Calculated properties

Q: What does MACE-MPA-0 (machine-learned potential) give for tetragonal LiScNb₂O₆ (No. 123) (remark: without LO-TO splitting)?
A: The highest-frequency Γ mode without LO–TO splitting is 711 cm^-1.

Task: estimate the PBE result for CdNi3O4 (Pm-3m) (+0.5% uniaxial strain along [111]) (remark: doubtful).
Answer: spin polarization near the Fermi level -60.42 % and largest local magnetic moment (spin contribution) 1.662 μ_B

Q: What does vdW-DF-cx give for monoclinic GeSi₂N₄ (No. 6) (under biaxial strain of -1% in the (001) plane) (remark: doubtful)?
A: The hole eff. mass (directional harmonic avg.) is 1.186 m₀.

Q: What does PBE+D3(BJ) give for tetragonal PbZnTe₂ (No. 115) (remark: doubtful: the gap is so narrow that the bands may be inverted)?
A: The hole eff. mass (directional harmonic avg.) is 0.335 m₀.

Task: estimate the PET-OMat-S (machine-learned potential) result for PdCrO2 (C2/m) (-3% uniaxial strain along [010]) (remark: doubtful: it relaxed to a cell whose proportions differ from the given one's by over 8%).
Answer: E_strained − E_unstrained 6.564 meV atom⁻¹ and uniaxial stress (+ tensile, − compressive) -6.029 GPa

Q: What does PET-OMat-S (machine-learned potential) give for trigonal Nb₂CN (No. 164) (under biaxial strain of -1% in the (0001) plane)?
A: The cell volume per atom is 11.0 Å³ per atom.

Task: estimate the PBE result for monoclinic IrPt₂PdSi₄ (No. 6).
Answer: E_f -0.67 eV per atom

Task: estimate the PBEsol result for HfW3Mo2N6 (P-3m1) (at 8 GPa).
Answer: lattice parameter along the a axis 2.833 Å, lattice parameter c 17.13 Å, ρ 14.03 g/cm³, average nearest-neighbor distance 2.160 Å, distance from molybdenum to the closest atom in its first coordination shell 2.158 Å and maximum first-shell Mo–neighbour separation r_max 2.163 Å

Task: estimate the LDA result for double perovskite Sr₂MgWO₆ (No. 87) ([001] axis strained uniaxially by -1%).
Answer: calculated band gap Eg 3.01 eV
When unstrained Sr2MgWO6 (I4/m) is measured, the optical gap is 3.6 eV (at room temperature, from the onset of optical absorption).

Q: What does PBE give for Hf3NbFe8 (P3m1)?
A: The DOS near EF (about ±0.4 eV) is 1.025 states/eV per atom, the spin polarization near the Fermi level is -8.46 % and the largest local magnetic moment (spin contribution) is 1.761 μ_B.

Task: estimate the r2SCAN result for tetragonal ordered Hf₀.₅Zr₀.₅O₂ (No. 115) ([001] axis strained uniaxially by -3%).
Answer: calculated smallest direct gap 4.450 eV

Task: estimate the r2SCAN result for antiperovskite Co₃SnC (No. 221) (under biaxial strain of +2.4% in the (001) plane).
Answer: DOS near EF (about ±0.2 eV) 0.398 states/eV per atom, spin polarization near the Fermi level -38.18 % and largest local magnetic moment (spin contribution) 1.076 μ_B

Task: estimate the PET-OMat-S (machine-learned potential) result for tetragonal CaCdSn₂ (No. 123) (remark: without LO-TO splitting).
Answer: highest-frequency Γ mode without LO–TO splitting 186 cm^-1

Task: estimate the PET-MAD-S 1.6 (machine-learned potential) result for hexagonal Hf₃Al₃C₅ (No. 194) (under biaxial strain of +1% in the (0001) plane).
Answer: E_strained − E_unstrained 3.582 meV atom⁻¹ and average of the two in-plane principal stresses (tension taken as positive) 4.684 GPa

Q: What does r2SCAN give for Lu2C3 (I-43d) (on the lattice of La2C3)?
A: The average nearest-neighbor distance is 1.853 Å and the avg. NN distance at the Lu site (9 neighbors) is 2.837 Å.

Task: estimate the PBE result for monoclinic SnPbGeSi₃N₈ (No. 6) (under biaxial strain of +2% in the (001) plane).
Answer: maximum first-shell Pb–neighbour separation r_max 2.192 Å and out-of-plane strain normal to (001) -1.427 %